Calculated properties

When pyrochlore-type indium disilicate (shear strain of +5.4% between the [001] and [110] directions) is calculated with HSE06, the theoretical smallest direct gap is 4.335 eV, the energy relative to the unstrained cell is 7.628 meV/atom and the shear stress is 4.807 GPa.
When tetragonal barium tungstate ((001)-plane biaxial strain: -0.75%) is calculated with r2SCAN, the theoretical band gap is 5.2 eV.
We ran rev-vdW-DF2 on Pd<sub>5</sub>Y<sub>2</sub>Si<sub>2</sub> (P4/mmm) and found that its formation energy is -1.0 eV/atom.
When Ag<sub>6</sub>MnTi (P4/mmm) is calculated with r2SCAN, the formation energy is 0.1 eV/atom.
When AlGa<sub>3</sub>Ta<sub>4</sub> (Pmm2) (ε_[001] = +0.5%, uniaxial) is calculated with r2SCAN, the density of states within about 0.2 eV of the Fermi level is 0.224 states/eV per atom, the energy relative to the unstrained cell is 0.308 meV/atom and the uniaxial stress, positive in tension is 1.183 GPa.
When Zn<sub>17</sub>Y<sub>2</sub> (R-3m) ((0001)-plane biaxial strain: +1.2%) is calculated with r2SCAN, the density of states within about 0.4 eV of the Fermi level is 0.228 states/eV per atom, the energy relative to the unstrained cell is 2.634 meV/atom and the mean in-plane stress, positive in tension is 2.474 GPa.
When YBa<sub>4</sub>AsO<sub>8</sub> (Cmmm) is calculated with HSE06, the density is 6.222 g/cm³, the mean distance to the nearest neighbour is 2.177 Å, the lattice constant a is 5.746 Å, the lattice constant b is 13.50 Å, the lattice constant c is 5.790 Å and the mean distance from the As site to its 6 nearest neighbours is 1.861 Å.
When Fe<sub>3</sub>Ce<sub>2</sub>LaGe<sub>9</sub> (Fmm2) (under biaxial strain of +1.5% in the (001) plane, other dimensions fixed) is calculated with HSE06, the density of states within about 0.4 eV of the Fermi level is 0.461 states/eV per atom.
We ran PET-OMat-S (machine-learned potential) on Li<sub>2</sub>HCl (R-3m) ((0001)-plane biaxial strain: +2%) and found that its lowest optical phonon at the zone centre (negative if imaginary) is 147.3 cm⁻¹.
We ran PET-MAD-S 1.6 (machine-learned potential) on Ga<sub>2</sub>Y<sub>2</sub>Se (R-3m) ((0001)-plane biaxial strain: +3%) and found that its energy relative to the unstrained cell is 17.68 meV/atom and its mean in-plane stress, positive in tension is 3.855 GPa.
We ran RPA@r2SCAN on NiCoB<sub>2</sub> (Amm2) (remark: doubtful: it includes the strain energy of another functional's geometry) and found that its formation energy is -0.2 eV/atom.
When Hg<sub>3</sub>BeS<sub>2</sub>Te<sub>2</sub> (R3m) is calculated with MACE-MPA-0 (machine-learned potential), the formation energy is -0.2 eV/atom.
When K2PtCl6-type Rb2MoBr6 is calculated with r2SCAN, the formation energy is -1.5 eV/atom.
We ran PET-OMat-S (machine-learned potential) on SnZnS2 (P-3m1) and found that its bulk modulus is 64 GPa.
When AuLaO<sub>2</sub> (Pnnm) ((010)-plane biaxial strain: +1%) is calculated with HLE17, the hole mass (harmonic mean over directions) is 1.305 m_e.
We ran HSE06 on MoCr4Al (F-43m) (+0.75% uniaxial strain along [110]) and found that its density of states within about 0.2 eV of the Fermi level is 0.395 states/eV per atom, its energy relative to the unstrained cell is 0.700 meV/atom and its uniaxial stress, positive in tension is 2.271 GPa.
We ran r2SCAN on Cd<sub>7</sub>S<sub>5</sub>SeTe (R3m) and found that its volume is 22 Å³/atom.
When Pd<sub>5</sub>YTe (P4/mmm) is calculated with BEEF-vdW, the formation energy is -0.6 eV/atom.
When Ni<sub>3</sub>Nb (P2<sub>1</sub>/m) is calculated with r2SCAN, the density of states within about 0.4 eV of the Fermi level is 0.541 states/eV per atom.
We ran PET-MAD-S 1.6+D3(BJ) (machine-learned potential) on Rn (Im-3m) and found that its energy relative to the fcc structure is 0.01 meV/atom.
We ran r2SCAN+D3(BJ) on C<sub>10</sub>H<sub>10</sub>CuN<sub>2</sub>S<sub>8</sub> (P-1) and found that its formation energy is 0.0 eV/atom.
We ran SCAN+rVV10 on Pb<sub>2</sub>FeTaO<sub>6</sub> (lead iron tantalate) (Pmm2) (remark: not the ground state) and found that its volume is 13 Å³/atom.
When Pd3CoPtNi7 (Pmm2) is calculated with EAM (force field) (remark: without LO-TO splitting), the highest zone-center phonon frequency is 273 cm-1.
We ran r2SCAN on Mg<sub>2</sub>BeSe<sub>2</sub>Te (P3m1) and found that its hole mass (harmonic mean over directions) is 0.417 m_e, its shear modulus (Hill average) is 22.07 GPa, its Young's modulus (Hill average) is 58.11 GPa, its elastic constant C11 is 87.42 GPa and its elastic constant C12 is 35.81 GPa.
When In2CuMnS4 (Pmm2) is calculated with PBEsol, the density of states within about 0.4 eV of the Fermi level is 0.413 states/eV per atom, the spin polarisation near the Fermi level is -68.04 %, the largest spin moment on one atom is 3.836 μB and the energy relative to the I-42m order is 7.989 meV/atom.
We ran HSE06+D3(BJ) on C<sub>3</sub>HClS<sub>3</sub> (P2<sub>1</sub>/c) and found that its theoretical smallest direct gap is 3.107 eV.
We ran PBE0 on PbSe<sub>2</sub> (lead diselenide) (Pbcn) and found that its onset of strong absorption (10 per μm) is 1.663 eV, its reflectance at 589 nm is 32.43 %, its refractive index at 589 nm is 3.494, its refractive index at 193 nm is 1.612 and its extinction coefficient at 193 nm is 2.688.
When Al<sub>2</sub>PtHf<sub>6</sub> (P-62m) is calculated with TASK, the theoretical band gap is 0.0 eV.
When RbO3I (R3m) is calculated with r2SCAN, the volume is 19 Å³/atom. Experimentally, RbO3I (Pm-3m) has a volume of 18.47 Å³/atom (diffraction).
We ran MS0 on Sn<sub>2</sub>In<sub>3</sub>Au<sub>4</sub>Sb (P3m1) and found that its density of states within about 0.2 eV of the Fermi level is 0.340 states/eV per atom.
We ran HISS on SnCdPb<sub>2</sub>Te<sub>4</sub> (R-3m) and found that its theoretical band gap is 0.6 eV.
We ran PBEsol on Ni3Sn4 (C2/m) and found that its volume is 17 Å³/atom. As measured, it has a volume of 17.86 Å³/atom (diffraction).